At the SevenNet-l3i5 (machine-learned potential) level, Co₆MgSi₆ (space group P6/mmm) shows a bulk modulus K of 192 GPa.
According to PET-OMAD-S (machine-learned potential), Ba3Sc2S6 (space group I4/mmm) has a bulk modulus K of 51 GPa.
According to MACE-MPA-0 (machine-learned potential), SnMoS₄ (space group P4̄m2) (remark: doubtful) has a bulk modulus K of 78 GPa.
According to SevenNet-l3i5 (machine-learned potential), Zr₂SnSrO₆ (space group Pmm2) has a bulk modulus K of 101 GPa.
At the DFT (PBE) level, Zn₂Cd₂S₃Se (space group P3m1) shows a bulk modulus K of 56 GPa.
According to MACE-MPA-0+D3(BJ) (machine-learned potential), AlGaP₂ (space group Pmn2₁) has a bulk modulus K of 92 GPa.
According to DFT (PBEsol), ScAlN2 (space group P4/mmm) has a bulk modulus K of 227 GPa.
At the MACE-MPA-0 (machine-learned potential) level, YScO₃ (yttrium scandate) (space group R3̄) shows a bulk modulus K of 150 GPa.
According to PBE+D3, Al₂Se₂Te (space group R3̄m) has a bulk modulus K of 38 GPa.
At the Stillinger-Weber (force field) level, HgCdS₂ (space group P4̄m2) (lattice fixed to that of CdHgSe₂) shows a bulk modulus K of 46 GPa.
At the DFT (PBE) level, wurtzite aluminum phosphide shows a bulk modulus K of 83 GPa. When AlP (F-43m) is measured, the bulk modulus is 95 GPa.
According to DFT (PBE), B2 potassium iodide has a bulk modulus K of 12 GPa. When KI (Pm-3m) is measured, the bulk modulus is 24.2 GPa (8-coordinate, high-pressure phase).
At the PET-OMat-S (machine-learned potential) level, PtFeMn (space group Cm) (remark: doubtful) shows a bulk modulus K of 152 GPa.
According to PET-OMat-S (machine-learned potential), HfTi2NiSi4 (space group Pm) has a bulk modulus K of 144 GPa.
At the DFT (PBE) level, In₄Sb₃As (space group P4̄3m) shows a bulk modulus K of 39 GPa.
At the r2SCAN+SOC level, low cristobalite (silica) shows a bulk modulus K of 15 GPa. Measurements on it find a bulk modulus of 16.4 GPa (α-cristobalite, 298 K, adiabatic, Voigt-Reuss-Hill average).
According to PET-MAD-S 1.6 (machine-learned potential), LaCaNaI₆ (space group P312) has a bulk modulus K of 19 GPa.
At the DFT (PBEsol) level, Ta₂LiCsO₆ (space group Fm3̄m) shows a bulk modulus K of 201 GPa.
At the PET-MAD-S 1.6 (machine-learned potential) level, TlSe-type TlInTe₂ shows a bulk modulus K of 21 GPa. As measured, it has a bulk modulus of 19.4 GPa (tetragonal TlSe-type (B37), powder, high-pressure synchrotron XRD).
According to Stillinger-Weber (force field), Zn₅Hg₂S₆Te (space group R3m) has a bulk modulus K of 96 GPa.
At the PET-MAD-S 1.6+D3(BJ) (machine-learned potential) level, HfNF (space group F4̄3m) shows a bulk modulus K of 233 GPa.
At the GFN1-xTB (tight binding) level, B₄N₃P (space group Cm) shows a bulk modulus K of 287 GPa.
At the PET-OMat-S (machine-learned potential) level, In₇P₄As₃ (space group R3m) shows a bulk modulus K of 53 GPa.
At the DFT-LDA level, ScGaN2 (space group P4/mmm) (on the lattice of ScInN2) shows a bulk modulus K of 117 GPa.
According to PET-MAD-S 1.6+D3(BJ) (machine-learned potential), ZrHfI₈ (space group P2) has a bulk modulus K of 12 GPa.
At the GFN1-xTB (tight binding) level, AlGa₂In₃P₆ (space group Cm) shows a bulk modulus K of 70 GPa.
At the vdW-DF level, Cu₃BrI₂ (space group Cm) (atomic ordering with Cm symmetry) shows a bulk modulus K of 38 GPa.
According to PET-OMAD-S (machine-learned potential), Ge4TeSe3 (space group R3m) has a bulk modulus K of 38 GPa. When Ge4TeSe3 (alloy, P63mc) is measured, the bulk modulus is 20 GPa (synchrotron powder XRD in a diamond anvil cell).
According to MACE-MPA-0+D3(BJ) (machine-learned potential), cubic perovskite YAlO3 (space group Pm-3m) has a bulk modulus K of 203 GPa. As measured, YAlO3 (GdFeO3-type perovskite, Pnma) has a bulk modulus of 192 GPa (isothermal, from high-pressure compression).
According to DFT (PBE), Fe (space group Fm-3m) (remark: doubtful) has a bulk modulus K of 286 GPa. Measurements on Fe (α, Im-3m) find a bulk modulus of 172 GPa (293 K).
According to RPBE, wurtzite gallium antimonide (space group P6₃mc) has a bulk modulus K of 42 GPa. When GaSb (F-43m) is measured, the bulk modulus is 56 GPa (polycrystal, 298 K).
According to PET-OMat-S (machine-learned potential), NiPdPt₂Si₄ (space group Pm) has a bulk modulus K of 162 GPa.